Within DFT (PBEsol), MgZn2O3 (R3, rhombohedral) ((0001) in-plane biaxial strain of +2.4%) is found to have an out-of-plane strain ε⊥ for the (0001) orientation of -2.905 %. ZrVSe4 (Pc) (-3.6% biaxial strain in the (001) plane) was studied in HSE06 hybrid DFT, where its theoretical band gap equals 0.0 eV. Within DFT (PBE), GeTi2O6 (C2, monoclinic) is found to have a ΔEf of -2.5 eV/atom. WC-type hafnium monosulfide was studied in PET-MAD-S 1.6 (machine-learned potential), where its polycrystalline shear modulus in the Voigt-Reuss-Hill approximation equals 105.6 GPa, its modulus of elasticity (Hill average) equals 255.7 GPa, its single-crystal elastic constant C11 equals 246.2 GPa, its single-crystal elastic constant C12 equals 76.26 GPa, its single-crystal elastic constant C13 equals 96.03 GPa and its single-crystal elastic constant C33 equals 310.0 GPa. Within HSE06@PBE, an isolated sheet of WMoS4 (lattice fixed to that of WMoSe4) is found to have an electron affinity (EA) of 4.4 eV. Within DFT (PBE), L12 Fe3Ga (ferromagnetic) is found to have a net spin moment of 1.7 μB per atom. Within DFT (PBE), NiV2 (Fm-3m, cubic) (remark: without LO-TO splitting) is found to have a highest-frequency Γ mode without LO–TO splitting of 225 cm-1. CsCrP2Te7 (C2) (-2% uniaxial strain along [100]) was studied in DFT (PBE), where its unit-cell edge length a equals 10.00 angstrom, its unit cell dimension b equals 11.26 angstrom, its c equals 7.832 angstrom, its theoretical density equals 4.306 g/cm3, its nearest-neighbor distance averaged over all atoms equals 2.660 angstrom and its smallest first-neighbour distance of chromium equals 2.672 angstrom. Within PET-MAD-S 1.6 (machine-learned potential), WMo3N4 (Fmm2) is found to have a ΔEf of -0.4 eV/atom. Within DFT (PBEsol), W3MoO12 (Amm2, orthorhombic) (-3% uniaxial deformation along [100], cell otherwise fixed) (remark: doubtful) is found to have a me* of 0.23 m_0. Within DFT (PBEsol), PdNi3Si4 (Pm) is found to have a ΔEf of -0.6 eV/atom. Within PET-OMat-S (machine-learned potential), Sn2GeSi3N8 (Pm, monoclinic) ((010) in-plane biaxial strain of -3%) is found to have an elastic strain energy of 23.32 meV per atom and an average in-plane normal stress (+ tensile, − compressive) of -9.827 GPa. As measured, GeS (Pnma) has a volume of 20.48 Å³/atom (diffraction). orthorhombic GeS (Pnma) was studied in rVV10, where its cell volume per atom equals 22 Å³ per atom. Within revPBE, BiNb2SbS4 (P-3m1, trigonal) is found to have a mean density of states in a window of roughly ±0.2 eV centred on EF of 0.242 states/eV per atom. zinc silicon phosphide (R3m, rhombohedral) was studied in rev-vdW-DF2, where its cell volume per atom equals 19 Å³ per atom. Within PET-OMAD-S (machine-learned potential), CaAl2Ge2 (P-3m1) (+1.6% uniaxial strain along [0001], other dimensions held) is found to have an elastic strain energy of 1.601 meV per atom and an axial stress under uniaxial loading (tensile positive) of 1.485 GPa. Al3AsSe3 (R3m, rhombohedral) was studied in revPBE, where its mean density of states in a window of roughly ±0.2 eV centred on EF equals 0.535 states/eV per atom. Ru4GeSn3 (R3, rhombohedral) was studied in SevenNet-l3i5 (machine-learned potential), where its ΔEf equals -0.1 eV/atom. Within DFT (PBE), WMoO6 (P4cc, tetragonal) ((001) in-plane biaxial strain of +1%) (remark: doubtful: the result may have an error that comes from the set-up or the analysis) is found to have a me* of 0.23 m_0. Ag6Cl5I (Cmmm, orthorhombic) was studied in HSE03, where its theoretical band gap equals 1.8 eV. Within DFT-LDA, Ge4SSe3 (Pm) is found to have a cell volume per atom of 21 Å³ per atom. Within PW91+SOC, sodium hexafluoroantimonate(V) (Fm-3m, cubic) is found to have a theoretical band gap of 5.1 eV. InScO3 (P6_3/mmc, hexagonal) was studied in DFT (PBEsol), where its cell volume per atom equals 13 Å³ per atom. Zn4SeTe3 (P3m1) was studied in DFT (PBE) (remark: doubtful), where its mean high-frequency relative permittivity equals 8.772 and its orientationally averaged refractive index in the long-wavelength limit equals 2.962. Within MACE-MPA-0 (machine-learned potential), Li3Cd (Fm-3m, cubic) is found to have a polycrystalline shear modulus in the Voigt-Reuss-Hill approximation of 11.58 GPa, a modulus of elasticity (Hill average) of 28.81 GPa, a single-crystal elastic constant C11 of 23.65 GPa, a single-crystal elastic constant C12 of 16.25 GPa, a single-crystal elastic constant C44 of 23.66 GPa and a Poisson's ratio from the Hill-averaged bulk and shear moduli of 0.243. AgFeF4 (Cmmm) was studied in MACE-MPA-0 (machine-learned potential), where its polycrystalline shear modulus in the Voigt-Reuss-Hill approximation equals 8.26 GPa, its modulus of elasticity (Hill average) equals 23.51 GPa, its Poisson's ratio from the Hill-averaged bulk and shear moduli equals 0.424, its longitudinal wave velocity of the polycrystalline aggregate equals 3.802 km/s, its polycrystalline shear wave velocity equals 1.383 km/s and its θD from elastic constants equals 188.1 K. Within vdW-DF, La3AlO6 (Pm) is found to have a directionally averaged hole effective mass (harmonic mean) of 5.518 m_0. Sr3NbRu2O9 (Cmmm, orthorhombic) ((001) in-plane biaxial strain of +1%) was studied in DFT (PBE), where its longest O–X distance (X = first-shell neighbor) equals 2.035 angstrom and its out-of-plane strain ε⊥ for the (001) orientation equals -0.600 %. Within optB88-vdW, CuInClBr (Amm2, orthorhombic) is found to have a ΔEf of -0.6 eV/atom. Within DFT (PBE), 6H-silicon carbide (P63mc starting geometry (form 1)) is found to have an energy relative to the P3m1 phase of -0.34 meV per atom. SnSi4C5 (R3m) (-1.5% biaxial strain in the (10-10) plane) was studied in DFT (PBEsol), where its me* equals 0.36 m_0. SrZnTe2 (P3m1) (at 0.5 GPa) was studied in HSE06@PBE, where its theoretical smallest valence-to-conduction band gap at the same k-point equals 1.490 eV.